{"formula": "Hf4C3N", "sg": "R-3m", "xc": "DFT (LDA)", "DOS within ~0.2 eV of E_F [states/eV per atom]": 0.153}
{"formula": "FeCo2", "sg": "P-3m1", "case": "(0001) surface, 18.5 Å film", "xc": "DFT (LDA)", "remark": "doubtful: it includes the strain energy of another functional's geometry", "surface energy [J/m2]": 2.8}
{"formula": "zinc-blende mercury telluride", "lab value": "volume = 33.85 Å³/atom (diffraction)", "xc": "SevenNet-l3i5+D3(BJ) (machine-learned potential)", "volume [A^3/atom]": 35}
{"formula": "CdTiCl6", "case": "sheet", "xc": "AM05", "E_form [eV/atom]": -1.4}